Calculated properties

Crystal & Space group & System & Method & Remark & Result & lab value \\
\hline
HfO2 & Pnma & - & HISS+SOC & - & calculated smallest direct gap 7.457 eV & HfO2 (monoclinic, P21/c): smallest direct gap = 5.61 eV (powder, 300 K, diffuse reflectance) \\
YAl3O6 & R3, no. 146 & +2.25% uniaxial strain along [0001], other dimensions held & HSE06 & - & calculated smallest direct gap 6.981 eV; strain energy 4.810 meV atom⁻¹; uniaxial tensile stress (negative in compression) 7.067 GPa & - \\
SnCd2Zn2Te5 & R3m, no. 160 & - & DD-PBE0 & - & calculated smallest direct gap 1.317 eV & - \\
Si2Ge3C & Imm2, no. 44 & +0.75% shear strain between [010] and [100] & HSE06 & doubtful & calculated smallest direct gap 0.640 eV & - \\
RbZnP & P4/nmm & on the lattice of KZnP & r2SCAN0 & - & calculated smallest direct gap 1.792 eV & - \\
Al5As3Sb2 & Imm2, no. 44 & - & HSE06 & - & calculated smallest direct gap 1.388 eV & - \\
Mg3S2Se & Immm, no. 71 & - & LDA & - & calculated smallest direct gap 1.925 eV & - \\
sodium hydride & R3m, no. 160 & - & MS1 & - & calculated smallest direct gap 4.230 eV & - \\
NaBe4As3 & R-3m, no. 166 & - & LDA & - & calculated smallest direct gap 1.373 eV & - \\
Sr2LaAgF8 & I4/mmm, no. 139 & - & HSE06 & - & calculated smallest direct gap 5.572 eV & - \\
KBa2SbO & P4/mmm, no. 123 & - & r2SCAN & - & calculated smallest direct gap 0.639 eV & - \\
ZnSe & P63mc & on the lattice of ZnS & DD-r2SCANH & - & calculated smallest direct gap 3.586 eV & unstrained ZnSe (zincblende, F-43m): band gap = 2.82 eV (direct) \\
Sn2GeSi7 & Imm2, no. 44 & - & HISS & - & calculated smallest direct gap 0.861 eV & - \\
Ga3Al2BP6 & P3m1 & - & HISS & - & calculated smallest direct gap 1.991 eV; harmonic mean of the directional hole effective masses 0.318 m₀ & - \\
Ti2SiGe3 & P3m1, no. 156 & on the lattice of Sn2SiGe3 & PBEsol & - & calculated smallest direct gap 0.309 eV & - \\
SnCd3SSe3 & R3m, no. 160 & at 1.5 GPa & rMGGAC & doubtful: the gap is so narrow that the bands may be crossed or inverted & calculated smallest direct gap 1.416 eV & - \\
Al4SiGe3P4 & Cm, no. 8 & - & HSE06 & - & calculated smallest direct gap 1.435 eV & - \\
Al6P3AsSb2 & P3m1, no. 156 & +0.5% uniaxial strain along [0001] & HSE06 & - & calculated smallest direct gap 0.810 eV & - \\
NaKInGaF6 & F-43m, no. 216 & - & HSE06 & - & calculated smallest direct gap 5.259 eV & - \\
MgIn2ZnF6 & Fm-3m, no. 225 & - & GW (G0W0 from r2SCAN) & - & calculated smallest direct gap 4.886 eV & - \\
Zn2HgSTe2 & Imm2, no. 44 & on the lattice of Cd2HgSTe2 & evGW0@r2SCAN & - & calculated smallest direct gap 0.820 eV & - \\
KNbO3 & R-3 & - & PBE0-1/3 & - & calculated smallest direct gap 7.141 eV & - \\
MgCd2S3 & I-4m2, no. 119 & - & TASK & - & calculated smallest direct gap 3.305 eV & - \\
GeSi7 & Pmm2, no. 25 & - & B1WC & - & calculated smallest direct gap 1.363 eV & - \\